Computed values

Ba4GeBr4 (space group #12), neutral point defect Vac_Ba (next to 5 Br and 1 Ge), calculated in a cell of 27 atoms by DFT (r2SCAN) -> average outward relaxation of the first-neighbor shell around the defect 0.296 Å, largest host-atom relaxation distance 0.541 Å
thortveitite (Sc2Si2O7) (space group #12), neutral point defect Vac_Sc, calculated in a cell of 33 atoms by DFT (r2SCAN) -> total spin moment per cell 3 μB, max. atomic spin moment m_s 0.571 μB
NbFeP (space group #62) by DFT-PBEsol -> calculated energy gap 0.00 eV
TaSi3C4 (space group #38), neutral point defect Li_i, calculated in a cell of 32 atoms by DFT (r2SCAN) -> electronic density of states near the Fermi level (within about 0.4 eV) 0.249 states/eV per atom
LaZnSi (110) surface (space group #109), 7.5 Å slab by DFT-PBEsol -> E_surf 1.25 J m⁻²
Pd6AuSb2 (space group C2/m), (010) surface, 4.1 Å film by PET-OMat-S (machine-learned potential) -> E_surf 1.03 J m⁻²
BaCu2AgIn (space group #107) by DFT-PBEsol -> electronic density of states near the Fermi level (within about 0.4 eV) 0.470 states/eV per atom
Nb2Pt9Au (space group P4/mmm), Ti substituting for Nb, 1 in 8 by DFT-PBEsol -> electronic density of states near the Fermi level (within about 0.4 eV) 0.532 states/eV per atom
Hg2Ge2P3As (space group #5), point defect N_P (site 2 of 2), 1 out of 12 by hybrid DFT (HSE06) (remark: doubtful: it includes the strain energy of another functional's geometry) -> ΔE_sub 1.56 eV
Mn2NiO8, sheet by HSE12 -> calculated maximum bandgap in the neighbourhood of the Fermi energy 3.487 eV, calculated energy separation between the highest filled and lowest empty states 3.487 eV, max. atomic spin moment m_s 1.755 μB
Ca6TaO8 (space group #139), point defect F_O (6-fold site), 1 out of 16 by hybrid DFT (HSE06) -> electronic density of states near the Fermi level (within about 0.4 eV) 0.261 states/eV per atom
PbCd5S3Se3 (space group #8), neutral point defect Vac_S (next to 4 Cd), 36-atom supercell, referenced to the pure elements by r2SCAN+rVV10 (remark: doubtful: it includes the strain energy of another functional's geometry) -> E_f 3.12 eV
NiFe (space group #141) by DFT (r2SCAN) -> calculated energy gap 0.00 eV
Hf4Ti2Al3C3 (space group C2/c), neutral C vacancy (site 1 of 2), 24-atom cell by hybrid DFT (HSE06) -> electronic density of states near the Fermi level (within about 0.4 eV) 0.331 states/eV per atom
RbCrCl3 (space group C2/c), (100) surface, 12.0 Å film by HSEsol (remark: not the ground state) -> calculated energy gap 3.18 eV
SrMg2Zn2 (100) surface (space group #139), 13.3 Å slab by DFT-PBEsol -> work function φ 3.40 eV
V5RhPt4 (space group #123) by hybrid DFT (HSE06) (remark: doubtful: it includes the strain energy of another functional's geometry) -> formation enthalpy -0.63 eV atom⁻¹
FeInGaO4 (space group #74) by HSE12s -> max. atomic spin moment m_s 3.652 μB
Mg3AgCu2 (space group P4/mmm), neutral Cu vacancy, 24-atom cell, from the pure elements by optB88-vdW (remark: doubtful: it includes the strain energy of another functional's geometry) -> E_f 0.54 eV
GaAl3N2P2 (11-20) surface (space group #156), 8.7 Å slab by HISS -> ionization potential 5.80 eV
Ba2Ga3Al4Ge (space group #115), neutral point defect Ga_i, calculated in a cell of 40 atoms by HSE03 -> electronic density of states near the Fermi level (within about 0.4 eV) 0.257 states/eV per atom
In2GaAs3 (space group #146), point defect Si_Ga (site 1 of 2), 1 out of 4 by DFT (r2SCAN) (remark: doubtful) -> ΔE_sub 1.49 eV
rutile (TiO2) by TM -> volume 10.6 Å³/atom [expt.: volume = 10.39 Å³/atom (diffraction)]
Sc2N (11-20) surface (space group #166), 6.4 Å slab by DFT (r2SCAN) -> work function φ 3.15 eV